PBE run on Eu2Pt (space group Pa-3) finished: magnetic moment per atom = 4.68 Bohr magnetons per atom
r2SCAN run on I4Na4SSr (space group Pmmn) finished: D_calc = 3.71 g/cc, signed distance to the hull of all other phases (positive above) = 38 meV/atom, cohesive energy E_c = 3.05 eV per atom
r²SCAN+rVV10 run on Cu3PSeS3 (space group Pmn21) finished: magnetic moment per atom = 0.00 Bohr magnetons per atom
r²SCAN+rVV10 run on F4Fe2O2Zn (space group C2/m) finished: formation energy from the elements = -2.24 eV per atom
LDA against the same mixture run on Au4K3 (space group R-3m), compare: mixture finished: LDA energy relative to the mixture of competing phases = 9 meV/atom
r²SCAN+rVV10 run on Lu4O9Y2 (space group C2/m) finished: calculated volume deformation potential a_V of the bandgap = -0.31 eV, band gap pressure coefficient = 1.8 meV per GPa, calculated volume deformation potential of the minimum direct band gap = -0.33 eV
r2SCAN run on magnesite (CMgO3) finished: modulus of rigidity = 72 GPa, tensile modulus = 179 GPa; vs expt.: shear modulus 67.93 GPa (calcite type, 298 K, Hill average of single-crystal stiffnesses, ultrasonic pulse), Young's modulus 169.7 GPa (magnesite)
r²SCAN+rVV10 run on As2ClLiO3 (space group Cm) finished: D_calc = 3.67 g/cc, cohesive energy E_c = 4.03 eV per atom
r²SCAN+U run on FLi2O2V (space group C2/m) finished: mean atomic volume = 8.7 Å3/atom
r2SCAN run on B2HfO6Tl2 (space group R-3m) finished: magnetic moment per atom = 0.00 Bohr magnetons per atom
r2SCAN run on GeH3Na (space group R3m) finished: magnetic moment per atom = 0.00 Bohr magnetons per atom
r2SCAN run on Cu2NaNbS4 (space group Ama2) finished: formation energy from the elements = -0.89 eV per atom
r2SCAN run on ordered Ba0.5Sr0.5VO3 (space group P4/mmm) finished: modulus of rigidity = 108 GPa, tensile modulus = 273 GPa
PBE run on Li3TaS4 (space group Pmn21) finished: calculated band-gap energy = 2.90 eV
r²SCAN+rVV10 run on AcKTe2 (space group Fm-3m) finished: formation energy from the elements = -1.60 eV per atom
r²SCAN+U run on NiRhF8 (space group P-1) finished: mean atomic volume = 12.2 Å3/atom
r²SCAN+U run on Fe2H3MnO6 (space group Pmn2_1) finished: maximum local moment m_max = 3.90 μ_B, volume magnetization μ_0M = 0.00 T, magnetic energy difference ΔE = E_other − E_FM (lowest-energy other order) = -145 meV per magnetic atom
r²SCAN+rVV10 run on BeF6Zn2 (space group P-31m) finished: calculated band-gap energy = 5.24 eV
r²SCAN+U run on CoO12Re2Sr4 (space group R-3m) finished: D_calc = 6.80 g/cc
r2SCAN run on LaO8ReS (space group I-4m2) finished: formation energy from the elements = -2.22 eV per atom
r2SCAN run on Tl2Fe4O7 (space group Cm) finished: formation energy from the elements = -1.32 eV per atom
r2SCAN run on ScCrS3 (space group R3c) finished: energy separation between spin-up and spin-down conduction band minima = 0.69 eV
PBEsol run on CuN2O6 (space group P-1) finished: mean atomic volume = 13.0 Å3/atom; vs expt.: CuN2O6 (Pmn21): volume 12.92 Å³/atom (diffraction)
r2SCAN run on As3Co2FeMn3 (space group Amm2) finished: maximum local moment m_max = 3.62 μ_B, volume magnetization μ_0M = 1.27 T, magnitude of the spin polarization at the Fermi level = 4 %, magnetic energy difference ΔE = E_other − E_FM (lowest-energy other order) = 38.7 meV per magnetic atom
r2SCAN run on LaMgIn (space group P-62m) finished: bulk elastic modulus = 49 GPa
r2SCAN run on cubic perovskite BaRuO3 (space group Pm-3m) finished: maximum local moment m_max = 1.23 μ_B, volume magnetization μ_0M = 0.39 T, magnitude of the spin polarization at the Fermi level = 59 %, magnetic energy difference ΔE = E_other − E_FM (lowest-energy other order) = 25 meV per magnetic atom; vs expt.: saturation moment per atom 0.16 μB (3C cubic perovskite)
r2SCAN run on Co2GeLuSi (space group P4/nmm) finished: magnetic moment per atom = 0.00 Bohr magnetons per atom
HSEsol run on Cs2O3Sn2 (space group Pnma) finished: magnetic moment per atom = 0.00 Bohr magnetons per atom
r2SCAN run on In2CrTe3S (space group Pmmn) finished: mean atomic volume = 33.2 Å3/atom
r²SCAN+U run on Ba3CoI2O3 (space group P-6m2) finished: D_calc = 5.25 g/cc, signed distance to the hull of all other phases (positive above) = 14 meV/atom
r²SCAN+rVV10 run on SbSe2Th (space group P-3m1) finished: D_calc = 6.21 g/cc, signed distance to the hull of all other phases (positive above) = 137 meV/atom, cohesive energy E_c = 5.03 eV per atom
HSE06 run on AgAuSe (space group Fddd) finished: calculated direct band gap = 1.40 eV